crystal	symmetry	system	method	remark	result	lab value
ZrMo2O8	P-3m1	+1% uniaxial strain along [1-100]	HSE06+BSE	-	binding energy Eb of the lowest-energy direct exciton 1.251 eV; energy of the lowest optically active exciton 3.668 eV; BSE refractive index at 589 nm 2.101	-
WFe3Si2	#123	pressurized to 6 GPa	PBEsol+DMFT	-	long-time d-shell moment in the paramagnet (maximum over sites) 0.116 Bohr magnetons; largest instantaneous d-electron local moment 1.634 Bohr magnetons; mass enhancement m*/m 1.242	-
Ag8Tl	#139	-	PET-MAD-S 1.6 (machine-learned potential)	-	C44 32.52 GPa; Poisson's ratio νH in the Hill approximation 0.364; aggregate compressional wave velocity VP 3.136 km s⁻¹; polycrystalline transverse sound velocity 1.452 km s⁻¹; ΘD (elastic) 184.7 K	-
Ga4SnSb2Te	Fmm2	+2.4% biaxial strain in the (001) plane, other dimensions held	r²SCAN+D3(BJ)	-	strain energy per atom 10.69 meV/atom; average in-plane stress (σxx + σyy)/2 (tensile > 0) 2.355 GPa	-
HfPd	#129	-	PBEsol	-	E_f -0.63 eV atom⁻¹	HfPd (Cmcm): formation enthalpy -134.8 kJ/mol (high-temperature mixing calorimetry at 1400 K)
W4PdGaS8	#216	-	r2SCAN	-	aggregate compressional wave velocity VP 4.566 km s⁻¹; polycrystalline transverse sound velocity 1.705 km s⁻¹; ΘD (elastic) 218.9 K	-
Y3Sc3Ta2O14	#5	-	MACE-MPA-0 (machine-learned potential)	-	softest optical mode frequency at q = 0 (negative if unstable) -91.15 cm-1	-
BaTa4O6	P4/mmm	-	PBEsol	without LO-TO splitting	highest phonon wavenumber at q = 0 (without LO–TO splitting) 595 cm-1	-
IrPt5Cu4	#123	-	r2SCAN	-	C33 259.0 GPa; C44 97.45 GPa; Poisson's ratio νH in the Hill approximation 0.350; aggregate compressional wave velocity VP 4.402 km s⁻¹; polycrystalline transverse sound velocity 2.115 km s⁻¹; ΘD (elastic) 295.6 K	-
FeSi2	Fm-3m	+3% shear strain between [110] and [001]	r²SCAN-L	-	DOS near EF (about ±0.2 eV) 0.876 states/eV per atom; mean Fermi speed 3.998 10⁵ m/s; strain energy per atom 1.392 meV/atom; σ_shear 1.175 GPa	-
Ga2S3	#166	pressurized to 6 GPa	PET-OMAD-S+D3(BJ) (machine-learned potential)	-	atomic volume 16.2 Å3/atom	Ga2S3 (Cc) at ambient pressure: volume 21.34 Å³/atom (294 K, diffraction)
NaCaClBr2	#63	-	TASK	-	directionally averaged hole effective mass (harmonic mean) 1.645 mₑ	-
Nb5W4	#164	-	r2SCAN	-	DOS near EF (about ±0.2 eV) 0.722 states/eV per atom	-
Ni3Ga	#139	-	SOGGA11	-	mean Fermi speed 1.580 10⁵ m/s	-
InGaAl4Bi2Sb4	#8	-	r2SCAN	-	conduction-band effective mass 0.03 mₑ	-
MgCd5S3Te3	#156	-	r2SCAN	-	C33 79.72 GPa; C44 12.72 GPa; Poisson's ratio νH in the Hill approximation 0.357; aggregate compressional wave velocity VP 3.696 km s⁻¹; polycrystalline transverse sound velocity 1.744 km s⁻¹; ΘD (elastic) 188.3 K	-